First-principles data

Cs-Ba-Bi compound CsBaBi [P4/nmm, No. 129] by r²SCAN+rVV10 → atomic volume 53.8 Å³ per atom
calcium gold zinc arsenide (Ca₂Au₂ZnAs) [Pmc2₁, No. 26], spin-restricted by DFT-r2SCAN → atomic volume 21.2 Å³ per atom
lithium actinium zirconium oxide (LiAcZrO₄) [P4/nmm, No. 129] by DFT-PBEsol → atomic volume 14.1 Å³ per atom
NaMoO₂(IO₄) [P2₁2₁2, No. 18] by r²SCAN+rVV10 → atomic volume 13.8 Å³ per atom
HfGeTe [P4/nmm, No. 129] by DFT-r2SCAN → atomic volume 23.6 Å³ per atom; vs experimental value: volume 21.22 Å³/atom (diffraction)
KPdRhF6 [Pmmm] by DFT-HSE06 → atomic volume 15.8 Å³ per atom
LiAsTeS [C2] by r²SCAN+D4 → atomic volume 23.9 Å³ per atom
rubidium thallium bromide (RbTl₄Br₅) [C2/m, No. 12] by DFT-r2SCAN → atomic volume 38.1 Å³ per atom
Sr₂Cu₂CoO₂S₂ [I4/mmm, No. 139] by DFT-r2SCAN → atomic volume 15.7 Å³ per atom; vs experimental value: volume 15.68 Å³/atom (diffraction)
P2O2Cl2F2 [P21/m] by r²SCAN+D4 → atomic volume 19.5 Å³ per atom
Be3BN3 [P63/mmc] by DFT-PBE → atomic volume 7.8 Å³ per atom
potassium manganese chloride (K₃Mn₂Cl₇) [I4/mmm, No. 139] by r²SCAN+U+rVV10 → atomic volume 26.4 Å³ per atom
Si₃As₂P [Amm2, No. 38] by DFT-r2SCAN → atomic volume 25.1 Å³ per atom
sodium tantalum sulfide (NaTaS₂) [P6₃/mmc, No. 194] by DFT-r2SCAN → atomic volume 17.6 Å³ per atom
ordered PbAu₂Se₀.₅S₁.₅ [P2₁, No. 4] by r²SCAN+rVV10 → atomic volume 24.3 Å³ per atom
Fe-Be-Al compound FeBe₄Al [F4̄3m, No. 216] by DFT-PBE → atomic volume 9.0 Å³ per atom
barium chromium telluride (BaCr₂Te₂) [I4/mmm, No. 139] by r²SCAN+rVV10 → atomic volume 27.5 Å³ per atom
C₂H₇N [P2₁/c, No. 14] by r²SCAN+rVV10 → atomic volume 7.3 Å³ per atom; vs experimental value: volume 8.25 Å³/atom (180 K, diffraction)
GaGeTe [R3̄m, No. 166] by rev-vdW-DF2 → atomic volume 28.3 Å³ per atom
NH₄H₂PBr₂ [C2/m, No. 12] by r²SCAN+D4 → atomic volume 15.2 Å³ per atom
FeRh4Al3 [Im-3m] by DFT-PBE → atomic volume 13.5 Å³ per atom
ordered Cs₀.₅K₀.₅H [P3̄m1, No. 164] by r²SCAN+rVV10 → atomic volume 26.2 Å³ per atom
Lu-Mn-Al compound LuMn₆Al₆ [Imm2, No. 44] by DFT-r2SCAN → atomic volume 15.3 Å³ per atom
AlSi₄C₄N [I4̄, No. 82] by r²SCANh → atomic volume 10.3 Å³ per atom